First-principles data

HSE06@PBE gives MoWO6 [P4mm] (-2.4% uniaxial strain along [110], other dimensions held) a calculated smallest valence-to-conduction band gap at the same k-point of 1.455 eV.
DD-r2SCANH gives C6H8Ga2O4 [P-1] a calculated smallest valence-to-conduction band gap at the same k-point of 5.856 eV.
AM05 gives Ba2Sr2Se3Te [Pmmm] ((001)-plane biaxial strain: +2%) a calculated smallest valence-to-conduction band gap at the same k-point of 2.229 eV.
revPBE0 gives zinc indium selenide [R3m] a calculated smallest valence-to-conduction band gap at the same k-point of 1.444 eV. When ZnIn2Se4 (alloy, I-42m) is measured, the smallest direct gap is 1.82 eV.
LDA predicts that SrPbH2O2ClBr [P3m1] (+1.6% uniaxial strain along [11-20]) has a calculated smallest valence-to-conduction band gap at the same k-point of 3.318 eV.
PBEsol gives rhombohedral cesium lead fluoride a calculated smallest valence-to-conduction band gap at the same k-point of 3.287 eV.
GW (G0W0 from r2SCAN) predicts that B1 potassium bromide (uniaxial [111] strain of -3%) has a calculated smallest valence-to-conduction band gap at the same k-point of 7.308 eV. Measurements on unstrained KBr (Fm-3m) find a band gap of 7.4 eV.
DD-PBE0 gives C4H10Se [P1] a calculated smallest valence-to-conduction band gap at the same k-point of 6.342 eV.
HSE06 gives ordered AlP0.5As0.5 [R-3m] a calculated smallest valence-to-conduction band gap at the same k-point of 1.254 eV.
DSH predicts that C8H26Al2N4 [P-1] (under an applied pressure of 1.5 GPa) has a calculated smallest valence-to-conduction band gap at the same k-point of 7.158 eV.
GW (G0W0 from PBE) gives Tl3AsS3 [R3m] a calculated smallest valence-to-conduction band gap at the same k-point of 1.299 eV.
PBEsol gives Sr2CdO2I2 [C2/m] a calculated smallest valence-to-conduction band gap at the same k-point of 3.051 eV.